tetragonal MgSrO4 (#97)
functional: PBEsol
heat of formation: -1.54 eV/atom

hexagonal NbC (#187)
functional: PBEsol
heat of formation: -0.21 eV/atom
measured: NbC (Fm-3m): formation enthalpy = -141 kJ/mol

InGaS3 (P63/mmc)
functional: PBEsol
remark: doubtful: it includes the strain energy of another functional's geometry
heat of formation: -0.52 eV/atom

rhombohedral Na2Co3F8 (#166)
functional: rev-vdW-DF2
heat of formation: -2.10 eV/atom

orthorhombic LaZrNO2 (#51)
functional: PBEsol
heat of formation: -2.75 eV/atom

TlFeSn2O6 (P4mm)
functional: PBE+U
heat of formation: -1.51 eV/atom

monoclinic HfZrSiPd (#6)
functional: rev-vdW-DF2
heat of formation: -0.71 eV/atom

tetragonal Zr2Nb3C2N3 (#107)
functional: MACE-MPA-0 (machine-learned potential)
heat of formation: -1.06 eV/atom

rhombohedral V3FeSi4 (#146)
functional: MACE-MPA-0 (machine-learned potential)
heat of formation: -0.43 eV/atom

rhombohedral Ga2Al3P2As3 (#160)
functional: PBEsol
heat of formation: -0.42 eV/atom

tetragonal WCo3PtNi3 (#115)
functional: MACE-MPA-0 (machine-learned potential)
heat of formation: -0.05 eV/atom

monoclinic NaAuH2O2 (#6)
functional: PBE+D4
remark: doubtful: it includes the strain energy of another functional's geometry
heat of formation: -0.65 eV/atom

rhombohedral Ga7N2P5 (#160)
functional: PET-OMat-S (machine-learned potential)
heat of formation: -0.27 eV/atom

tetragonal Ge2STe (#123)
functional: PET-OMat-S (machine-learned potential)
heat of formation: -0.04 eV/atom

trigonal Bi2ScLuO6 (#156)
functional: LDA
remark: doubtful: it includes the strain energy of another functional's geometry
heat of formation: -2.51 eV/atom

Mn2Rh2SbBi3 (Pm)
functional: MACE-MPA-0 (machine-learned potential)
heat of formation: -0.13 eV/atom

rhombohedral PtCo3SnS2 (#166)
functional: PBEsol
heat of formation: -0.14 eV/atom

orthorhombic La2ScAl3O9 (#65)
functional: MACE-MPA-0 (machine-learned potential)
heat of formation: -3.30 eV/atom

tetragonal Ge2ZrHfO6 (#123)
functional: PBE
heat of formation: -2.13 eV/atom

monoclinic W4Se5Te3 (#6)
functional: r2SCAN+D3(BJ)-ATM
heat of formation: -0.40 eV/atom

tetragonal MgCuS2 (#99)
functional: rev-vdW-DF2
heat of formation: -0.55 eV/atom

monoclinic Pb3Ti2SnO9 (#6)
functional: LAK
heat of formation: -2.36 eV/atom

monoclinic HfNbN2 (#5)
functional: AM05
remark: doubtful: it includes the strain energy of another functional's geometry
heat of formation: -1.48 eV/atom

monoclinic SnZnO2 (#11)
functional: PBE+D3(BJ)
heat of formation: -1.24 eV/atom